Heusler LiAg2Sn
functional: LAK
enthalpy of formation: -0.1 eV atom⁻¹

Cu1 Rh1 Ta2 (I4/mmm)
functional: PBEsol
N(E) within ~0.2 eV of E_F: 0.808 states/eV per atom
average v_F: 4.555 10⁵ m/s
arithmetic mean of the Voigt and Reuss shear moduli: 57.20 GPa
Hill-averaged Young's modulus: 158.3 GPa
elastic stiffness constant C11: 255.7 GPa
elastic stiffness constant C12: 240.7 GPa

Al3 Pt2 (P-3m1)
functional: r²SCAN
ρλ product along [001]: 28.12 10⁻¹⁶ Ω m²

zinc-blende BP (F-43m), -1.2% biaxial strain in the (001) plane
functional: r²SCAN
reciprocal of the direction-averaged inverse hole effective mass: 0.256 m_e

famatinite-type In0.25Ga0.75N
functional: PBEsol
atomic volume: 12 Å3/atom

H1 N1 Pb2 (R-3m)
functional: PET-OMAD-S (machine-learned potential)
softest optical mode frequency at q = 0 (negative if unstable): -352.8 cm⁻¹

C2 W1 Zr1 (P-6m2)
functional: PBEsol
cell parameter a: 3.099 Å
unit-cell edge length c: 5.395 Å
crystallographic density D_x: 11.07 g/cm3
average nearest-neighbor distance: 2.209 Å

C2 Hf2 N1 Ta1 (P-3m1)
functional: PBE
atomic volume: 12 Å3/atom

C11b Ti2Pd, (001) in-plane biaxial strain of +1.5%
functional: r²SCAN
N(E) within ~0.2 eV of E_F: 0.578 states/eV per atom
average v_F: 4.506 10⁵ m/s
Drude ħω_p (rms average over x, y and z): 4.536 eV
ω_p (basal plane): 4.881 eV
Drude plasma energy ħω_p along the c axis: 3.752 eV
ρ_0λ averaged over transport directions: 11.50 10⁻¹⁶ Ω m²

delta-HfN
functional: LDA
N(E) within ~0.4 eV of E_F: 0.290 states/eV per atom

C2 Nb1 (P6/mmm), constrained to the NbB2 lattice
functional: r²SCAN
N(E) within ~0.2 eV of E_F: 0.494 states/eV per atom
average v_F: 7.785 10⁵ m/s
Drude ħω_p (rms average over x, y and z): 9.894 eV
ω_p (basal plane): 9.983 eV
Drude plasma energy ħω_p along the c axis: 9.715 eV
ρ_0λ averaged over transport directions: 4.358 10⁻¹⁶ Ω m²

BeHgS2 (R3m), +2.4% uniaxial strain along [0001]
functional: PBEsol
mean ε_trans: -0.866 %

ordered Sc0.5Al0.5N (P-4m2), constrained to the GaAlN2 lattice
functional: PBEsol
computed band gap: 1.8 eV

C1 Hf1 N2 Ti2 (I4mm)
functional: PBE
N(E) within ~0.2 eV of E_F: 0.316 states/eV per atom

beta-CdH2O2
functional: GW (G₀W₀@PBE)
computed band gap: 3.5 eV
experiment: CdH2O2 (P-3m1): band gap = 4.45 eV (nanostructure, 40 nm, optical absorption)

zincblende CdS (F-43m), (111) in-plane biaxial strain of -0.75%
functional: PBEsol
ν_H: 0.377
longitudinal sound speed in the polycrystalline material: 4.214 km s⁻¹
isotropic aggregate V_S: 1.875 km s⁻¹
Debye temperature from elastic constants: 216.6 K
experiment: unstrained CdS (P63mc): Poisson's ratio = 0.364 (isotropic average of measured elastic constants), longitudinal speed of sound = 4.5 km/s (300 K), transverse speed of sound = 1.76 km/s; unstrained CdS (hexagonal, P63mc): Debye temperature = 215 K

Cu2 Hg1 Ni1 (P4/mmm)
functional: PBEsol
computed band gap: 0.0 eV

Au1 Pd1 Sb1 Sn1 (P3m1)
functional: PW91
atomic volume: 22 Å3/atom

Al2 As2 In1 P1 (I-4m2), (001) in-plane biaxial strain of -0.75%
functional: LDA
reciprocal of the direction-averaged inverse hole effective mass: 0.205 m_e
strain energy per atom: 0.875 meV atom⁻¹
half-trace of the in-plane stress tensor (compression negative): -0.817 GPa

ZB InP, [111] axis strained uniaxially by +2.4%
functional: PBEsol
atomic volume: 26 Å3/atom
experiment: unstrained InP (F-43m): volume = 25.03 Å³/atom (diffraction)

In1 La1 N3 Sc1 (I4mm)
functional: PBEsol
remark: doubtful: the gap is so narrow that the bands may be inverted
reciprocal of the direction-averaged inverse hole effective mass: 0.446 m_e

Mo1 Nb1 (Pm-3m)
functional: PBE
N(E) within ~0.2 eV of E_F: 0.577 states/eV per atom
average v_F: 8.594 10⁵ m/s
Drude ħω_p (rms average over x, y and z): 8.500 eV
ρ_0λ averaged over transport directions: 6.230 10⁻¹⁶ Ω m²
arithmetic mean of the Voigt and Reuss shear moduli: 81.12 GPa
Hill-averaged Young's modulus: 216.3 GPa

sphalerite (ZnS), at a pressure of 6 GPa
functional: PBEsol+D3
m_e*: 0.18 m_e
experiment: ZnS (cubic, F-43m) at ambient pressure: electron mass = 0.34 m_e

C1 N2 Nb1 Ti2 (I4mm)
functional: PBEsol
remark: without LO-TO splitting
highest Γ-point phonon frequency: 670 cm⁻¹